C6H15ClN4O2 (P1): calculated and measured properties

Volume
- experiment: 8.69 Å³/atom (293 K, diffraction)
- calculated, r²SCAN+rVV10: 8.31 Å³/atom